Computed values

| Formula | Space group | Case | Method | Remark | Result | measured |
|---|---|---|---|---|---|---|
| rhombohedral Hf₃NbN₃ | #160 | - | DFT-r2SCAN | - | density 12.24 g/cm³; mean distance to the nearest neighbour 2.223 Å; lattice constant a 3.181 Å; lattice constant c 31.13 Å; mean distance from the Nb site to its 6 nearest neighbours 2.234 Å | - |
| tetragonal TiAu₂ | #139 | - | vdW-DF-cx | - | volume 16.6 Å³ per atom | volume 16.74 Å³/atom (diffraction) |
| zinc-blende InP | F-43m | - | DFT (LDA) | - | calculated band gap 0.61 eV | band gap 1.34 eV (298 K) |
| tetragonal YRhInAl₄ | #123 | - | MS-B86bl | - | formation energy -0.62 eV per atom | - |
| tetragonal Sr₄Sb₂O | #107 | - | DFT-r2SCAN | without LO-TO splitting | highest zone-center phonon frequency 296 cm⁻¹ | - |
| tetragonal Ta₂MoPd | #123 | - | DFT-PBEsol | - | resistivity times mean free path, ρλ (mean over directions) 8.497 10⁻¹⁶ Ω m²; resistivity times mean free path, ρλ (in the basal plane) 9.140 10⁻¹⁶ Ω m²; resistivity times mean free path, ρλ (along c) 7.449 10⁻¹⁶ Ω m²; Poisson's ratio (Hill average) 0.352; longitudinal speed of sound in a polycrystal 4.803 km/s; transverse speed of sound in a polycrystal 2.293 km/s | - |
| ZrV | P4/nmm | - | DFT-PBEsol | - | volume 17.5 Å³ per atom | - |
| cubic ZrRuFeSi | #216 | - | DFT-r2SCAN | - | lowest optical phonon at the zone centre (negative if imaginary) 239.1 cm⁻¹ | - |
| hexagonal Zr₃CuAl₃Ge₂ | #189 | - | PET-MAD-S 1.6 (machine-learned potential) | - | lowest optical phonon at the zone centre (negative if imaginary) 106.9 cm⁻¹ | - |
| tetragonal PbZn₃O₄ | #115 | - | BLYP | doubtful: the cell is unstable against strain in DFT | elastic constant C11 158.7 GPa; elastic constant C12 50.96 GPa; elastic constant C13 85.49 GPa; elastic constant C33 120.7 GPa; elastic constant C44 -99.60 GPa | - |
| BaSrPd2Al4 | Amm2 | - | DFT-r2SCAN | - | density of states within about 0.2 eV of the Fermi level 0.407 states/eV per atom | - |
| tetragonal AgCuIn₂Te₄ | #82 | at 3 GPa | DFT-r2SCAN | - | volume 30.4 Å³ per atom | - |